Simulation summary

formula & symmetry & case & method & result & lab value \\
\hline
Ti2GaN & P63/mmc & - & r2SCAN+rVV10 & elongation of the equilibrium shape 1.34; flatness of the equilibrium shape 1; share of the equilibrium shape on its main form of face 43 %; mean surface energy of the equilibrium shape 2.28 J/m²; formation energy of a 5 nm particle -1.138 eV per atom; sphericity of the equilibrium shape 0.94 & - \\
Si$_2$Te & P$\bar{1}$ & - & r2SCAN+D4 & magnetic moment 0.00 μB/atom & - \\
Bi$_4$O$_4$Se$_3$ & Amm2 & - & r2SCAN+rVV10 & magnetic moment 0.00 μB/atom & - \\
BaTb2PdO5 & P4/mbm & - & r2SCAN meta-GGA & formation energy -2.98 eV/atom & - \\
AlLiO$_4$Si & I$\bar{4}$ & - & r2SCAN meta-GGA & volume 11.5 Å³/atom & AlLiO4Si (Pna21): volume 11.54 Å³/atom (diffraction) \\
(10$\bar{1}$1) Chevrel-phase Mo$_3$Se$_4$ surface & - & - & r2SCAN+rVV10 & work function 5.27 eV & - \\
CaBeO2 & P3121 & - & HSE06 hybrid DFT & calculated least direct gap 7.08 eV; density 3.22 g/cm³; energy above competing phases 28 meV/atom & - \\
Cu7V6O19 & P-1 & (010) surface & r2SCAN+U+rVV10 & surface energy 0.75 J/m2 & - \\
pyrite-type CdSe$_2$ & Pa$\bar{3}$ & neutral vacant cadmium site, Cd-rich limit & r2SCAN+rVV10 & formation energy 2.00 eV & - \\
strontium metaniobate & C2/c & - & HSE06 (on a learned potential's structures, which DFT didn't relax again where its forces were small, with any size correction from that potential's own relaxations, and in HSE06's lattice) & migration barrier for interstitial Cu along the easiest path, by HSE06 0.632 eV & - \\
(11$\bar{2}$) Mn$_5$Si surface & C2/m & - & r2SCAN meta-GGA & work function 4.33 eV & - \\
MnO$_4$Ta & P2/c & - & r2SCAN+U & calculated band gap 0.86 eV & - \\
Ca7Cu16MnS16 & P-3m1 & (01-12) surface & r2SCAN meta-GGA & surface energy 0.47 J/m2 & - \\
Pu2Ga & P63/mmc & - & r2SCAN meta-GGA & largest atomic moment 5.43 μB; magnetisation 0.00 T; size of the spin polarisation at Fermi level 0.00 %; lead of parallel spins over the best other order -10 meV per magnetic atom & - \\
CoSi$_2$Ta$_2$ & C2/m & - & r2SCAN meta-GGA & calculated band gap 0.00 eV & - \\
LaRh$_3$ & R$\bar{3}$m & - & r2SCAN meta-GGA & density 10.28 g/cm³; energy above competing phases -1 meV/atom; cohesive energy 5.61 eV/atom; states at Fermi level 0.99 per eV per atom & - \\